kesterite CZTS, ε_[110] = -2.4%, uniaxial by MACE-MPA-0+D3(BJ) (machine-learned potential) => strain energy per atom 2.538 meV atom⁻¹, applied uniaxial stress (σ > 0 for tension) -1.730 GPa
ClHHfS (space group R3m) by rev-vdW-DF2 => cell volume per atom 16.2 Å3/atom
Al<sub>3</sub>B<sub>2</sub>Sb<sub>5</sub> (space group I-4m2) by PET-MAD-S 1.6 (machine-learned potential) => cell volume per atom 24.6 Å3/atom
Mn<sub>3</sub>Sn (space group Fm-3m) by GGA-PBEsol (remark: not the ground state) => DOS within ~0.2 eV of E<sub>F</sub> 1.228 states/eV per atom, average Fermi velocity 1.557 10⁵ m/s, spin polarisation in the vicinity of the Fermi level 24.65 %, maximum local spin moment 2.570 μB, MCA energy (positive for easy-axis anisotropy) 0.000 meV atom⁻¹, E<sub>MCA</sub>/V (easy axis positive) 0.000 MJ/m³ [lab value: Mn3Sn (hexagonal, AB-stacked breathing kagome, P63/mmc): ordered moment 3 μB (for Mn, neutron diffraction)]
BN (space group P-6m2), +3% uniaxial strain along [1-100], other dimensions held by GFN1-xTB (tight binding) => strain energy per atom 20.64 meV atom⁻¹, applied uniaxial stress (σ > 0 for tension) 23.15 GPa
sodium bismuth sulfide (NaBiS<sub>2</sub>) (space group I4<sub>1</sub>/amd) by PET-OMAD-S (machine-learned potential) => cell volume per atom 22.9 Å3/atom
MgGeO3 (space group P21/m) by SCAN0 => theoretical direct gap E<sub>g</sub>,dir 6.418 eV [lab value: MgGeO3 (Pbca): optical gap 5.68 eV (polycrystal, 295 K, diffuse reflectance)]
La2PbHfO6 (space group R3), on the lattice of La2PbTiO6 by HSE06+BSE (remark: doubtful) => binding energy of the lowest Q = 0 exciton 0.530 eV, spectral position of the lowest-energy bright exciton 3.857 eV, strong-absorption onset (α = 10 μm⁻¹) 3.766 eV, R(589 nm) 14.91 %, n at 589 nm 2.258
CdO<sub>6</sub>Sc<sub>2</sub>Sn (space group R3), +1% [0001] uniaxial strain, lateral dimensions fixed by r²SCAN => average nearest-neighbor distance 2.079 Å, shortest Sc–X distance (X in the first shell) 2.061 Å, distance from scandium to the furthest atom in its first coordination sphere 2.220 Å
B<sub>2</sub>InO<sub>6</sub>Tl (space group R-3) by GGA-PBEsol => cell volume per atom 11.0 Å3/atom
SSe<sub>5</sub>Ti<sub>2</sub>V (space group P3m1), +1.5% shear deformation between [11-20] and [1-100] by LDA => net spin moment 0.11 μ_B/atom
Hf<sub>6</sub>PtSn (space group R-3) by GGA-PBEsol => DOS within ~0.4 eV of E<sub>F</sub> 0.939 states/eV per atom, energy difference ΔE with respect to the P-3 ordered configuration 31.07 meV atom⁻¹